Formula & Space group & System & Method & Result & experiment \\
\hline
Ca$_2$MnPCl$_3$ & P3m1, no. 156 & - & r2SCAN & heat of formation -2.10 eV/atom & - \\
K$_2$TcI$_6$ & P2$_1$/c, no. 14 & - & r2SCAN & heat of formation -0.92 eV/atom & - \\
Ni$_3$CuAs$_2$Se$_2$ & P-3m1, no. 164 & - & r2SCAN & theoretical density 7.53 g cm⁻³; energy relative to competing phases 45 meV/atom; atomization energy per atom 3.83 eV/atom; DOS at the Fermi level 0.57 per eV per atom & - \\
Rb$_2$KAgO$_2$ & Ibam, no. 72 & - & r2SCAN & net spin moment 0.00 Bohr magnetons per atom & - \\
BaTeO$_3$ & P2$_1$/m, no. 11 & - & r²SCAN+rVV10 & theoretical density 5.67 g cm⁻³; energy relative to competing phases -28 meV/atom; atomization energy per atom 4.81 eV/atom & - \\
MnCr3Te6 & R-3 & - & PBE & largest local moment 3.75 μ_B; magnetization 0.59 T; modulus of the electron spin polarization P(E$_F$) 91 %; FM stabilisation energy against the most favourable competing order 35.4 meV per magnetic atom & - \\
Ta$_4$FeP & P4/nbm, no. 125 & - & r2SCAN & heat of formation -0.53 eV/atom & - \\
Cs2P2S6 & Immm & - & r2SCAN & mean atomic volume 31.6 Å³/atom & - \\
pyrite-type CdS$_2$ & - & - & r²SCAN+rVV10 & net spin moment 0.00 Bohr magnetons per atom & - \\
MgTeO$_3$ & R-3, no. 148 & - & PBE & mean atomic volume 17.6 Å³/atom & - \\
FeSeS & Pca2$_1$, no. 29 & - & r2SCAN & shear elastic modulus 123.1 GPa; Young's modulus E 285 GPa & - \\
V$_7$O$_8$ & C2, no. 5 & - & r²SCAN+U & largest local moment 2.19 μ_B; magnetization 0.23 T; FM stabilisation energy against the most favourable competing order -216 meV per magnetic atom & - \\
CeU$_2$O$_7$ & Cm, no. 8 & - & r²SCAN+U & theoretical density 9.69 g cm⁻³; energy relative to competing phases 125 meV/atom & - \\
Sr$_2$Ru$_3$O$_{10}$ & C2/m, no. 12 & - & PBE & calculated minimum direct energy gap 0.06 eV & - \\
RbAuTe & Cmcm, no. 63 & - & HSEsol & mean atomic volume 37.8 Å³/atom & RbAuTe (P63/mmc): volume 32.81 Å³/atom (diffraction) \\
MnNiGe & P-62m, no. 189 & - & r2SCAN & theoretical density 7.78 g cm⁻³; energy relative to competing phases -80 meV/atom; atomization energy per atom 4.25 eV/atom; DOS at the Fermi level 0.49 per eV per atom & - \\
Pb$_2$ZnWO$_6$ & R-3, no. 148 & - & HSE06 & net spin moment 0.00 Bohr magnetons per atom & - \\
TlLuSe$_2$ & R-3m, no. 166 & - & r²SCAN+rVV10 & theoretical density 8.09 g cm⁻³; energy relative to competing phases -74 meV/atom; atomization energy per atom 4.61 eV/atom & - \\
MgV$_2$O$_6$ & C2, no. 5 & - & r2SCAN & incompressibility 8 GPa & - \\
Ni$_5$CuGaGe & Pmm2, no. 25 & - & r2SCAN & heat of formation -0.22 eV/atom & - \\
SrPtSn & Pnma, no. 62 & - & r2SCAN & incompressibility 77 GPa & - \\
ThNiPt$_2$ & Pnma, no. 62 & - & r2SCAN & theoretical density 15.77 g cm⁻³; energy relative to competing phases 49 meV/atom; atomization energy per atom 6.44 eV/atom; DOS at the Fermi level 0.53 per eV per atom & - \\
Yb$_2$NiH$_6$ & I4/mmm, no. 139 & - & r2SCAN & mean atomic volume 9.1 Å³/atom & - \\
FeB-type TiSi & - & - & r2SCAN & theoretical density 4.28 g cm⁻³; energy relative to competing phases -45 meV/atom; atomization energy per atom 5.47 eV/atom; DOS at the Fermi level 0.24 per eV per atom & density 4.21 g/cm³ (X-ray) \\
3R-AgCrO$_2$ & - & start: r²SCAN & G₀W₀@r²SCAN & r2SCAN+G0W0 band gap 2.38 eV; spin-conserving E$_g$^dir (G0W0/r²SCAN) 2.54 eV; splitting between majority- and minority-spin conduction band minima in r²SCAN-based G0W0 0.00 eV; valence band edge spin splitting (G0W0 on r2SCAN) 0.00 eV & band gap 1.68 eV \\
wurtzite MnO & - & - & r²SCAN+U & net spin moment 0.00 Bohr magnetons per atom & - \\
BiAsI2Br4 & P-1 & - & r²SCAN+D4 & theoretical density 4.85 g cm⁻³ & - \\
BiAlBr6 & C2/m & - & r²SCAN+D4 & theoretical density 4.19 g cm⁻³; energy relative to competing phases 27 meV/atom & - \\
NaAgMnTe2 & Fdd2 & - & r²SCANh & mean atomic volume 30.6 Å³/atom & - \\
LiIrIn$_2$ & Fm-3m, no. 225 & - & PBE & net spin moment 0.00 Bohr magnetons per atom & - \\
PbGe$_2$O$_6$ & P-31m, no. 162 & - & HSE06 & calculated minimum direct energy gap 1.74 eV & - \\
Li3Cu4 & P-3 & no spin & r2SCAN & heat of formation 0.03 eV/atom & - \\